Computed values

PBE gives Co4MoNb (F-43m, no. 216) a ρ of 9.451 g/cm3, a mean nearest-neighbour (NN) spacing of 2.494 Å, a mean bond length at the Nb site for 16-fold coordination of 2.802 Å and a mean bond length at the Mo site for 16-fold coordination of 2.801 Å.
PBEsol predicts that SnZn2SiO6 (R-3, no. 148) has a ρ of 6.047 g/cm3, a mean nearest-neighbour (NN) spacing of 1.923 Å, a lattice parameter a of 5.029 Å, a unit-cell parameter c of 28.10 Å and a mean bond length at the Sn site for 6-fold coordination of 2.050 Å.
PBE predicts that K4SeS (P4/mmm, no. 123) has a ρ of 2.015 g/cm3, a mean nearest-neighbour (NN) spacing of 3.276 Å, a mean bond length at the Se site for 8-fold coordination of 3.325 Å and a mean bond length at the S site for 8-fold coordination of 3.266 Å.
When SrSb2O6 (P-31m) is measured, a = 5.272, c = 5.366 Å. PBEsol predicts that PbSb2O6-type SrSb2O6 (P-31m) has a ρ of 5.412 g/cm3, a mean nearest-neighbour (NN) spacing of 2.066 Å, a lattice parameter a of 5.304 Å, a unit-cell parameter c of 5.378 Å and a mean bond length at the Sb site for 6-fold coordination of 2.007 Å.
r2SCAN predicts that Al2In4B2SbAs7 (Amm2, no. 38) has a ρ of 5.199 g/cm3, a mean nearest-neighbour (NN) spacing of 2.348 Å, a lattice parameter a of 8.020 Å, a cell length b of 8.022 Å, a unit-cell parameter c of 11.73 Å and a mean nearest-neighbour distance of Sb of 2.419 Å.
r2SCAN predicts that Ti2ZrMoHfN5 (Cm, no. 8) has a ρ of 8.283 g/cm3, a mean nearest-neighbour (NN) spacing of 2.123 Å, a lattice parameter a of 9.795 Å, a cell length b of 4.391 Å, a unit-cell parameter c of 6.930 Å and a lattice angle β of the conventional cell of 134.4 degrees.
PBEsol predicts that SnSiO4 (I41md, no. 109) has a ρ of 5.823 g/cm3, a mean nearest-neighbour (NN) spacing of 1.810 Å, a lattice parameter a of 6.381 Å, a unit-cell parameter c of 5.905 Å and a mean bond length at the Sn site for 6-fold coordination of 2.033 Å.
PBE predicts that Cs4IBr3 (Im-3m) has a ρ of 4.164 g/cm3, a mean nearest-neighbour (NN) spacing of 3.875 Å, a lattice parameter a of 8.948 Å, a mean bond length at the Br site for 8-fold coordination of 3.875 Å and a mean bond length at the I site for 8-fold coordination of 3.875 Å.
PBE predicts that WNb3 (Fm-3m, no. 225) has a ρ of 11.00 g/cm3, a mean nearest-neighbour (NN) spacing of 2.831 Å, a lattice parameter a of 6.537 Å, a mean bond length at the Nb site for 8-fold coordination of 2.831 Å and a mean bond length at the W site for 8-fold coordination of 2.831 Å.
PBE gives SrBaLi2B6S12 (P1, no. 1) a ρ of 2.305 g/cm3, a mean nearest-neighbour (NN) spacing of 1.985 Å, a lattice parameter a of 8.337 Å, a cell length b of 8.735 Å, a unit-cell parameter c of 8.795 Å and a mean bond length at the Ba site for 10-fold coordination of 3.364 Å.
PBEsol predicts that GaAl3In2Sc2N8 (C2/m, no. 12) has a ρ of 5.910 g/cm3, a mean nearest-neighbour (NN) spacing of 2.118 Å, a lattice parameter a of 10.62 Å, a cell length b of 6.115 Å, a unit-cell parameter c of 6.187 Å and a lattice angle β of the conventional cell of 125.5 degrees.
PBEsol predicts that AuPTeI (Pmc21, no. 26) has a ρ of 7.464 g/cm3, a mean nearest-neighbour (NN) spacing of 2.642 Å, a lattice parameter a of 3.888 Å, a cell length b of 4.385 Å, a unit-cell parameter c of 12.59 Å and a mean bond length at the Te site for 3-fold coordination of 2.623 Å.